Computed values

CaZn$_{2}$TeO$_{6}$ (R3) by PBEsol => C13 83.33 GPa, C33 189.9 GPa, C44 49.12 GPa, isotropic Poisson ratio (VRH) 0.329, aggregate compressional wave velocity V$_{P}$ 6.053 km/s, shear sound speed (polycrystalline) 3.057 km/s
Mg4SSe3 (Pm-3m), +1.6% uniaxial strain along [110] by BLYP => energy relative to the unstrained structure 1.762 meV per atom, axial stress under uniaxial loading (tensile positive) 1.635 GPa
ZrGe$_{2}$ (Fddd) by r²SCAN+rVV10 => V/N 17.9 Å³/atom [measured: ZrGe2 (Cmcm): volume = 17.78 Å³/atom (diffraction)]
Cu2Au2Ag (C2/c), +1.5% biaxial strain in the (001) plane by r²SCAN => V/N 15.4 Å³/atom
YZrN2 (C2/m) by vdW-DF3-opt1 => V/N 13.0 Å³/atom
ScSb$_{2}$S$_{4}$Br (C2/m) by LDA (remark: doubtful: it includes the strain energy of another functional's geometry) => E$_{form}$ -0.98 eV/atom
brookite TiO$_{2}$, +1.6% strain along [001], no Poisson relaxation by r²SCAN => energy relative to the unstrained structure 2.620 meV per atom, axial stress under uniaxial loading (tensile positive) 4.837 GPa
Mg$_{3}$PCl$_{3}$ (Pm$\bar{3}$m) by r²SCAN => V/N 20.1 Å³/atom
LiCN (Pnma) by LDA => calculated min. direct gap 5.604 eV
hexagonal GeSb$_{4}$Te$_{7}$, under uniaxial strain of +1.5% in the [11$\bar{2}$0] direction by r²SCAN+rVV10 (remark: without LO-TO splitting) => highest Γ-point phonon frequency 172 cm-1
CuAlSeS (Cc) by LDA => electron effective mass 0.16 m0
BaSrZnP2 (barium strontium zinc phosphide) (Cmc21, no. 36) by PBE0 => calculated min. direct gap 2.119 eV, shear modulus (VRH average) 28.02 GPa, Young's modulus (Voigt–Reuss–Hill average) 69.96 GPa, isotropic Poisson ratio (VRH) 0.249, aggregate compressional wave velocity V$_{P}$ 4.387 km/s, shear sound speed (polycrystalline) 2.538 km/s
CaMnS$_{2}$O$_{8}$ (C2/m), at the lattice parameters of CaCoS$_{2}$O$_{8}$ by AM05 => highest spin magnetic moment among all atomic sites 4.104 Bohr magnetons
Fe$_{2}$CoGe (P4/mmm), (100)-plane biaxial strain: -0.5% by PET-OMat-S (machine-learned potential) => lowest zone-centre optic mode frequency (negative when imaginary) 150.7 cm-1
RbKCdS$_{2}$ (I$\bar{4}$m2) by r²SCAN => E$_{form}$ -0.89 eV/atom
YTeH (C2/m) by rVV10 => lowest zone-centre optic mode frequency (negative when imaginary) 33.30 cm-1
GeBi$_{4}$Te$_{7}$ (P$\bar{3}$m1), (0001)-plane biaxial strain: -2% by M06 => calculated bandgap energy 1.76 eV [measured: unstrained GeBi4Te7 (layered, alternating Bi2Te3 quintuple and GeBi2Te4 septuple layers, PbBi4Te7 type, P-3m1): band gap = 0.17 eV (single crystal, 23 K, ARPES)]
ScAl$_{2}$N$_{3}$ (Imm2) by PET-OMat-S (machine-learned potential) (remark: without LO-TO splitting) => highest Γ-point phonon frequency 665 cm-1
Mo3Rh (P63/mmc), on the lattice of Ru3Rh by PBEsol => calculated bandgap energy 0.00 eV
Al$_{6}$TeSe$_{5}$ (C2/m) by r²SCAN => V/N 21.0 Å³/atom
Ti$_{3}$Ta (Cmcm) by PBEsol => calculated bandgap energy 0.00 eV [measured: Ti3Ta (phase not stated): band gap = 0 eV (a metal, no gap)]
CuSi (Pm$\bar{3}$m) by r²SCAN => E$_{form}$ 0.43 eV/atom
Er$_{2}$In$_{2}$S (R$\bar{3}$m) by PBEsol => calculated bandgap energy 0.00 eV
CaAg$_{2}$Ge$_{2}$ (I4/mmm) by LAK => E$_{form}$ -0.19 eV/atom